DFT-r2SCAN gives BaAlGeF in P4/nmm a bulk modulus of 54 GPa.

r²SCAN+rVV10 gives SrYBi in I4/mmm a bulk modulus of 39 GPa.

r²SCAN+rVV10 gives Ag2Al2Te3S in C2, no. 5 a bulk modulus of 52 GPa.

DFT-r2SCAN predicts that CsSb2F11 in P21/c, no. 14 has a bulk modulus of 10 GPa.

DFT-r2SCAN predicts that Zr4CoCuP2 in Pm, no. 6 has a bulk modulus of 152 GPa.

r²SCAN+rVV10 gives C4H10CuN12 in P21/c a bulk modulus of 26 GPa.

DFT-r2SCAN predicts that LaY3Rh4 in R-3m, no. 166 has a bulk modulus of 108 GPa.

r²SCAN+U gives FeV2O6 in C2/c, no. 15 a bulk modulus of 62 GPa.

DFT-r2SCAN gives ZrRh4Zn2In in P4/mmm, no. 123 a bulk modulus of 186 GPa.

DFT-r2SCAN predicts that YTa6Sn6 in P6/mmm, no. 191 has a bulk modulus of 138 GPa.

DFT-r2SCAN gives TiMnIr2 in P4/mmm a bulk modulus of 234 GPa.

DFT-r2SCAN gives LaNiZn in C2/m a bulk modulus of 61 GPa.

DFT-r2SCAN predicts that MgRu4Sb12 in Im-3, no. 204 has a bulk modulus of 98 GPa.

DFT-r2SCAN predicts that La2Pd4InGa3 in P-4m2, no. 115 has a bulk modulus of 103 GPa.

DFT-r2SCAN predicts that Zr2GaC in R3m, no. 160 has a bulk modulus of 133 GPa.

DFT-r2SCAN gives LaSc4Ga5 in P4/mmm a bulk modulus of 77 GPa.

DFT-r2SCAN gives copper barium tin sulfide (BaCu2SnS4) in P3121, no. 152 a bulk modulus of 59 GPa.

DFT-r2SCAN predicts that LuPtP in P-6m2 has a bulk modulus of 144 GPa.

DFT-r2SCAN gives CuCd(AsO4)(OH) in Pnma a bulk modulus of 99 GPa.

DFT-r2SCAN predicts that V2MoRu in Fm-3m, no. 225 has a bulk modulus of 259 GPa.

DFT-r2SCAN predicts that Ba3Ga2(HPO3)6 in R-3, no. 148 has a bulk modulus of 64 GPa.

DFT-r2SCAN predicts that Ru2TiGa in P4/mmm, no. 123 has a bulk modulus of 231 GPa.

DFT-r2SCAN gives LuNi2 Laves phase a bulk modulus of 144 GPa.

When HfB2O5 (P21/c) is measured, the bulk modulus is 223 GPa (single crystal, synchrotron single-crystal X-ray diffraction in a diamond anvil cell). DFT-r2SCAN gives beta-HfB2O5 a bulk modulus of 240 GPa.

DFT-r2SCAN gives Zn2TeF8 in C2/m a bulk modulus of 71 GPa.

r²SCAN+rVV10 predicts that C12H14CoLiN10O2 in C2/c, no. 15 has a bulk modulus of 18 GPa.

DFT-r2SCAN predicts that AgCo2S4 in Fd-3m, no. 227 has a bulk modulus of 111 GPa.

DFT-r2SCAN gives TiVRh6 in P4/mmm a bulk modulus of 266 GPa.

DFT-r2SCAN predicts that alpha-barium aluminum pentafluoride has a bulk modulus of 46 GPa.

DFT-r2SCAN predicts that YBiRu2O7 in Imma, no. 74 has a bulk modulus of 188 GPa.

r²SCAN+rVV10 predicts that tripotassium arsenide (K3As) in P63/mmc, no. 194 has a bulk modulus of 16 GPa.

DFT-r2SCAN predicts that strontium orthogermanate (Sr2GeO4) in Ama2, no. 40 has a bulk modulus of 78 GPa.